MnFeB₂ in #38, +3% biaxial strain in the (001) plane | HISS | magnetic moment per atom 1.42 Bohr magnetons per atom [observed: unstrained MnFeB2 (alloy, Pnma): saturation moment per atom = 0.6816 μB (magnetometry)]